Computed values

| formula | space group | method | average volume per atom [A^3/atom] | measured |
|---|---|---|---|---|
| ScHSe | P-6m2 | r2SCAN+rVV10 | 13.8 | - |
| Ca₂Mg₁₄Ag₃ | R-3m | DFT-PBEsol | 22.5 | - |
| Ti4NbN5 | I4/m | DFT-r2SCAN | 9.8 | - |
| HfTi₃CN₃ | Pm-3m | DFT-r2SCAN | 10.2 | - |
| Th₃NiGa₂Al₃ | P-62m | DFT-r2SCAN | 21.4 | - |
| RbNbWO₆ | P4₁ | DFT-r2SCAN | 15.7 | - |
| La₆RuPt | P2₁/m | DFT-PBEsol | 29.6 | - |
| Tl₂HgSiTe₄ | I-42m | r2SCAN+rVV10 | 31.4 | - |
| RbTiF5 | C2/m | DFT-r2SCAN | 15.5 | - |
| K2Na2BaP2 | R-3m | r2SCAN+rVV10 | 28.4 | - |
| ferroelectric LiTaO₃ | - | r2SCAN+rVV10 | 10.4 | volume = 10.57 Å³/atom (293 K, diffraction) |
| BaB4O7 | P2/c | DFT-r2SCAN | 12.6 | - |